## In3 P1 Sb2 (space group Fmmm)
DFT (LDA) results
computed VBM–CBM gap: 0.00 eV

## ordered Ga0.25Al0.75N (space group Pm)
DFT-r2SCAN results
computed VBM–CBM gap: 4.15 eV
measured: Ga0.25Al0.75N (alloy, P63mc): band gap 5.2 eV (film, doped, 295 K, photoluminescence)

## ordered GeS0.5Se0.5 (space group R-3m)
optB88-vdW results
min. optical phonon freq. at Γ (imag. as negative): -120.0 cm-1

## Ni3Fe (space group I4/mmm)
BLYP results
remark: doubtful: it includes the strain energy of another functional's geometry
structural energy difference relative to the Pm-3m form: 13.27 meV per atom

## Mn1 Te1 (space group Fm-3m), FM ordering
PW91 results
magnetization M: 2.12 μ_B/atom

## ordered Cd0.2Zn0.8S0.6Se0.4 (space group R3m)
DFT-r2SCAN results
a-axis lattice constant: 3.949 angstrom
c-axis lattice parameter: 48.72 angstrom
ρ: 4.755 g/cm^3
mean distance to the closest neighbouring atom: 2.373 angstrom

## Al1 Ni3 (space group P-6m2)
DFT-PBEsol results
average DOS within approximately ±0.2 eV of the Fermi level: 1.259 states/eV per atom
average band velocity magnitude at EF: 2.217 10⁵ m/s
spin polarisation near the Fermi level: -26.59 %
maximum site-projected spin moment: 0.262 μ_B
free-carrier plasma energy averaged over all directions: 4.767 eV
intraband plasma energy for polarisation parallel to the basal plane: 4.974 eV
measured: Al1 Ni3 (cubic Cu3Au type (L1_2), Pm-3m): ordered moment 0.075 μB (for Ni, magnetisation)

## ordered MoSe0.5Te1.5 (space group P3m1), biaxial ε∥ = -0.75%, (0001) plane
rev-vdW-DF2 results
computed VBM–CBM gap: 0.59 eV

## BaCaZr2O6 (space group Pmm2)
DFT-PBEsol results
volume: 14.3 Å³/atom

## ordered Hf0.5Zr0.5BiBr, sheet
DFT-PBE results
ΔHf: -0.61 eV per atom

## Bi1 Br6 Sb1, sheet
DFT (LDA) results
computed VBM–CBM gap: 2.56 eV

## IrCu2 (space group P-3m1), -4.5% biaxial strain in the (0001) plane
DFT-PBEsol results
remark: doubtful
average band velocity magnitude at EF: 5.700 10⁵ m/s
half-trace of the in-plane stress tensor (compression negative): -30.36 GPa